| formula | space group | case | theory | remark | result | expt. |
|---|---|---|---|---|---|---|
| In2AlP2As | I-4m2, tetragonal | +0.8% biaxial strain in the (001) plane | r²SCAN | - | strain energy 0.977 meV atom⁻¹; mean in-plane normal stress in the tension-positive convention 0.798 GPa | - |
| MgHg2BeTe4 | P-4m2, tetragonal | - | PBEsol | - | ΘD (elastic) 167.5 K | - |
| Y2PdGa | P4/mmm, tetragonal | - | MACE-MPA-0 (machine-learned potential) | - | bulk modulus B0 78 GPa | - |
| Ag2InGaSeTe3 | P1, triclinic | - | optPBE-vdW | - | atomic volume 32.2 Å^3/atom | - |
| rutile VO2 | P42/mnm | +1% uniaxial strain along [110] | BEEF-vdW | - | density of states within about 0.2 eV of the Fermi energy 0.539 states/eV per atom; electron spin polarization in an energy window around EF 99.39 %; max. atomic spin moment ms 1.087 Bohr magnetons; strain energy 1.158 meV atom⁻¹; σ_uniaxial (tensile > 0) 4.015 GPa | - |
| Cs2NaInBr5Cl | I4mm, tetragonal | - | r²SCAN | - | formation enthalpy -1.79 eV atom⁻¹ | - |
| NiPd5Ag2 | P2/m, monoclinic | on the lattice of Pd5PtAg2 | PBEsol | without LO-TO splitting | ω_max(Γ) 224 cm-1 | - |
| Ta4Au | Fmmm | -2% biaxial strain in the (010) plane | r²SCAN | without LO-TO splitting | ω_max(Γ) 180 cm-1 | - |
| TaNiCuAl | F-43m | on the lattice of TaIrCuAl | mBEEF | - | density of states within about 0.2 eV of the Fermi energy 0.463 states/eV per atom; mean Fermi velocity ⟨vF⟩ 4.538 10⁵ m/s; max. atomic spin moment ms 0.000 Bohr magnetons | - |
| CuAu-ordered GaAlN2 | - | - | PBEsol on HSE06 bands + SOC | - | spherically averaged electron mobility μn (300 K) 1100 cm² V⁻¹ s⁻¹; electron mobility perpendicular to the c axis at 300 K 1175 cm² V⁻¹ s⁻¹; c-axis electron mobility μn (300 K) 949.3 cm² V⁻¹ s⁻¹; directionally averaged hole mobility at 300 K 69.73 cm² V⁻¹ s⁻¹; μh,ab (300 K) 74.39 cm² V⁻¹ s⁻¹; μh (∥ c, 300 K) 60.39 cm² V⁻¹ s⁻¹ | Al0.5Ga0.5N (alloy, P63mc): electron mobility 74 cm²/(V s) (film, 4.4e+18 carriers per cm³, n-type, Si-In co-doped), electron mobility 33.6 cm²/(V s) (film, doped, 1.4e+18 carriers per cm³, 295 K, Hall mobility, van der Pauw Hall effect); Al0.5Ga0.5N (alloy, wurtzite, P63mc): hole mobility 2.7 cm²/(V s) (film, 2.2e+17 carriers per cm³, p-type, Mg-doped, on AlN/sapphire template) |
| ScGaAl3N5 | Imm2, orthorhombic | - | r²SCAN | - | static dielectric constant κ 9.4 | - |
| Ti2CSi | P63/mmc | +1.5% biaxial strain in the (0001) plane, other dimensions held | PET-MAD-S 1.6 (machine-learned potential) | - | lowest optical-branch frequency at the BZ center (negative for an imaginary mode) 117.3 cm-1 | - |
| Cu2ZrS3 | C2/m, monoclinic | - | r2SCAN+D3(BJ) | - | formation enthalpy -1.09 eV atom⁻¹ | - |
| Zr6WPt | I4/mmm, tetragonal | -2.4% uniaxial strain along [110], other dimensions held | GAM | - | density of states within about 0.2 eV of the Fermi energy 1.234 states/eV per atom; strain energy 8.271 meV atom⁻¹; σ_uniaxial (tensile > 0) -4.929 GPa | - |
| AuInGe2O6 | R3, rhombohedral | - | PBEsol | - | calculated band gap Eg 0.00 eV | - |
| NiAgAl2 | R3m, rhombohedral | - | r²SCAN | - | atomic volume 14.6 Å^3/atom | - |
| WAu3 | P6_3/mmc, hexagonal | - | r2SCAN+rVV10 | - | formation enthalpy 0.56 eV atom⁻¹ | - |
| spinel CdIn2O4 | - | +1% biaxial strain in the (110) plane | HSE06 | - | calculated band gap Eg 2.45 eV | - |
| Ti2VGe6 | C222 | - | r²SCAN | - | EPC constant λ 0.298; electron MFP at 300 K 8.651 nm | - |
| Ga5AlP4Sb2 | Pmm2, orthorhombic | - | PBEsol+D3(BJ) | doubtful: it includes the strain energy of another functional's geometry | formation enthalpy -0.23 eV atom⁻¹ | - |
| NaInSTe | Cc | - | r²SCAN | - | formation enthalpy -0.91 eV atom⁻¹ | - |
| Ti3C2Ge | P6_3/mmc, hexagonal | - | AM05 | - | density of states within about 0.4 eV of the Fermi energy 0.318 states/eV per atom | - |
| NaIrS2 | R3m, rhombohedral | - | PBEsol | - | calculated band gap Eg 0.82 eV | - |
| TiRhAg | C2/c, monoclinic | - | PBEsol | - | lowest optical-branch frequency at the BZ center (negative for an imaginary mode) 74.71 cm-1 | - |
| Ti3Ru | Fm-3m, cubic | - | PBEsol | - | ħω_p (directional average) 5.934 eV; direction-averaged ρλ 5.215 10⁻¹⁶ Ω m²; total-energy difference E − E_Immm 117.0 meV atom⁻¹; polycrystalline Poisson's ratio ν (Hill average) 0.360; polycrystalline longitudinal sound velocity 5.462 km/s; shear sound speed (polycrystalline) 2.555 km/s | - |
| CaCu2SiO4 | I-42m | - | HSE06 | doubtful: it relaxed to a cell whose proportions differ from the given one's by over 8%; without LO-TO splitting | ω_max(Γ) 883 cm-1 | - |
| CsRbInBr5 | Pmmm | - | SevenNet-l3i5 (machine-learned potential) | doubtful: the cell and its end members may not have kept one structure | mixing energy relative to Cs2InBr5 and Rb2InBr5 in the P4/mmm structure -0.183 meV atom⁻¹ | - |
| L12 VIr3 | - | +1.5% uniaxial strain along [001] | PBEsol | without LO-TO splitting | ω_max(Γ) 186 cm-1 | - |
| Ra2LaFeO6 | Fm-3m, cubic | - | r2SCAN+rVV10 | not the ground state | net spin moment 0.30 μB/atom | - |
| Mg2V2I3Br5 | Cm, monoclinic | - | PET-OMat-S+D3(BJ) (machine-learned potential) | not the ground state | isotropic shear modulus μ (Hill approximation) 12.57 GPa; Young's modulus E in the Hill approximation 31.53 GPa; Γ-point frequency of the computational cell's topmost phonon branch 266.3 cm-1; mixing energy relative to MgVI4 and MgVBr4 in the P2/m structure 5.657 meV atom⁻¹; polycrystalline Poisson's ratio ν (Hill average) 0.254 | - |
| HfGeN2O | I4mm, tetragonal | - | LDA | - | atomic volume 14.9 Å^3/atom | - |
| K3AgTe | P6_3/m, hexagonal | - | PBEsol | - | atomic volume 38.4 Å^3/atom | - |